{"compound": "ordered Sn0.25Ge0.75Se", "space_group": "#6", "method": "SevenNet-l3i5 (machine-learned potential)", "lowest optical phonon at the zone centre (negative if imaginary) [cm⁻¹]": 51.37}
{"compound": "NbP (niobium phosphide)", "space_group": "#109", "system": "-1.5% biaxial strain in the (100) plane", "expt.": "unstrained NbP (non-centrosymmetric body-centred tetragonal (NbAs type), I41md): highest zone-centre phonon 389.2 cm⁻¹ (single crystal, 300 K, polarized micro-Raman)", "method": "DFT (PBE)", "remark": "without LO-TO splitting", "highest zone-center phonon [cm⁻¹]": 391}
{"compound": "MnFeNi6", "space_group": "#65", "method": "DFT (LDA)", "remark": "doubtful: it includes the strain energy of another functional's geometry", "formation energy [eV per atom]": -0.03}
{"compound": "LuRh2 Laves phase", "method": "DFT (LDA)", "density of states within about 0.2 eV of the Fermi level [states/eV per atom]": 0.583}
{"compound": "LaYAl2O6", "space_group": "#155", "system": "-1.5% biaxial strain in the (0001) plane, other dimensions held", "method": "LAK", "calculated smallest direct gap [eV]": 5.218}
{"compound": "SrTi2SnO6", "space_group": "#123", "method": "DFT (r2SCAN)", "calculated smallest direct gap [eV]": 1.867}
{"compound": "CdGeO2Cl2", "space_group": "#25", "method": "PBE+D3(BJ)", "formation energy [eV per atom]": -1.14}
{"compound": "HfZrTiO6", "space_group": "#44", "method": "hybrid DFT (HSE06)", "calculated smallest direct gap [eV]": 3.258}
{"compound": "ordered WSe1.5Te0.5", "space_group": "#156", "system": "+1% biaxial strain in the (0001) plane", "method": "DFT (r2SCAN)", "electron effective mass [electron masses]": 0.48}
{"compound": "CuSn2ZnO4", "space_group": "P4mm", "method": "DFT (r2SCAN)", "remark": "doubtful: it includes the strain energy of another functional's geometry", "formation energy [eV per atom]": -1.12}
{"compound": "Ge2SnS2Te", "space_group": "#44", "method": "PET-OMat-S (machine-learned potential)", "lowest optical phonon at the zone centre (negative if imaginary) [cm⁻¹]": -136.5}
{"compound": "TiTaRu2", "space_group": "P4/mmm", "system": "+0.5% uniaxial strain along [001]", "method": "SevenNet-l3i5 (machine-learned potential)", "energy relative to the unstrained cell [meV/atom]": 0.094, "uniaxial stress, positive in tension [GPa]": 0.386}